DFT results

Crystal & Space group & System & Theory & Remark & Result & experiment \\
\hline
O8 Si3 Sn1 & R3m, No. 160 & - & MACE-MPA-0 (machine-learned potential) & - & volume per atom 19.8 Å³/atom & - \\
Cd3 S3 Se2 Zn2 & Cm, No. 8 & - & PET-MAD-S 1.6 (machine-learned potential) & - & bulk modulus B0 60 GPa & - \\
Ba2ScBiO6 (barium scandium bismuth oxide) & P4/mmm, No. 123 & - & PBE & - & crystal density 6.698 g/cm3; average distance from each atom to its closest neighbor 2.272 angstrom; unit-cell edge length a 4.265 angstrom; c-axis lattice parameter 8.512 angstrom; average Ba-site bond length (12 nearest neighbors) 3.018 angstrom & - \\
wurtzite ZnS & P63mc & -1.6% biaxial strain in the (0001) plane & revPBE & - & strain energy 4.587 meV per atom; direction-averaged in-plane stress σip (positive for tension) -2.373 GPa & - \\
As2 O8 Si1 Te1 & Pm, No. 6 & - & rev-vdW-DF2 & - & CBM effective mass 0.85 m0 & - \\
C1 Ge1 Si2 & P-4m2, No. 115 & uniaxial strain ε = +1% along [110] & LAK & - & volume per atom 15.6 Å³/atom & - \\
Nb1 S4 Sb1 & Cmmm, No. 65 & - & LDA & - & unit-cell edge length a 8.516 angstrom; b 8.554 angstrom; c-axis lattice parameter 3.625 angstrom; crystal density 4.313 g/cm3; average distance from each atom to its closest neighbor 2.446 angstrom & - \\
La2 O6 Si1 Zn1 & P4/mmm, No. 123 & - & PBE & doubtful: it includes the strain energy of another functional's geometry & formation enthalpy -2.63 eV atom⁻¹ & - \\
α-CdSO4 & - & - & AM05 & doubtful & mh* (harmonic average over directions) 6.251 m0 & - \\
AgCu3Co2Sn2 & R3m & - & MACE-MPA-0 (machine-learned potential) & without LO-TO splitting & highest optical phonon frequency at Γ 201 1/cm & - \\
Cs1 Ga1 Se1 Te1 & Fmmm, No. 69 & - & PBE & - & mh* (harmonic average over directions) 0.534 m0 & - \\
VMoSe2 (vanadium molybdenum selenide) & P-3m1, No. 164 & - & MACE-MPA-0 (machine-learned potential) & - & C44 131.6 GPa; Poisson's ratio (Hill) 0.270 & - \\
S1 Se1 V1 & - & ultrathin sheet & PBE & doubtful & vacuum work function 5.75 eV & - \\
MgAl & R-3m & +1.5% uniaxial strain along [1-100] & EAM (force field) & - & strain energy 0.680 meV per atom; tension-positive uniaxial stress 0.754 GPa & - \\
NbP (niobium phosphide) & I41md, No. 109 & +1.5% equibiaxial strain in (100), other strain components zero & PBEsol & - & calculated Eg 0.00 eV & unstrained NbP (I41md): band gap 0 eV (a metal, no gap) \\
Sr2VNbO6 (strontium vanadium niobium oxide) & P4/mmm, No. 123 & (001) plane strained biaxially by -2.25% & PBE & - & volume per atom 12.2 Å³/atom & - \\
HfZrO4 (hafnium zirconium oxide) & Cmmm, No. 65 & (001) plane strained biaxially by +0.5% & GLLB-SC & - & mh* (harmonic average over directions) 2.387 m0 & - \\
Lu2YSc3O9 (lutetium yttrium scandium oxide) & P3m1, No. 156 & (0001) plane strained biaxially by -1.5% & PET-MAD-S 1.6 (machine-learned potential) & - & strain energy 5.391 meV per atom; direction-averaged in-plane stress σip (positive for tension) -4.908 GPa & - \\
Mo1 Se2 Te2 V1 & P3m1, No. 156 & (0001) plane strained biaxially by +1.5% & rev-vdW-DF2 & - & volume per atom 23.1 Å³/atom & - \\
TaSnS2Se2 & P3m1 & -1.6% biaxial strain in the (0001) plane & optB88-vdW & doubtful & strain energy 5.590 meV per atom & - \\
K2AuGaI6 (potassium gold gallium iodide) & P4/mmm, No. 123 & - & SevenNet-0 (machine-learned potential) & - & lowest ω_opt(Γ) (< 0 if imaginary) -37.00 1/cm & - \\
Fe-Pt-Pd compound FePtPd2 & Fm-3m, No. 225 & under an applied pressure of 4 GPa & PBEsol & - & volume per atom 14.1 Å³/atom & - \\
C2 Si1 Sn1 & P3m1, No. 156 & lattice parameters set to PbSiC2 values & PBEsol & - & CBM effective mass 0.33 m0 & - \\
LaLuO3 (lanthanum lutetium oxide) & P21/m, No. 11 & - & PBE & doubtful: it includes the strain energy of another functional's geometry & formation enthalpy -3.46 eV atom⁻¹ & - \\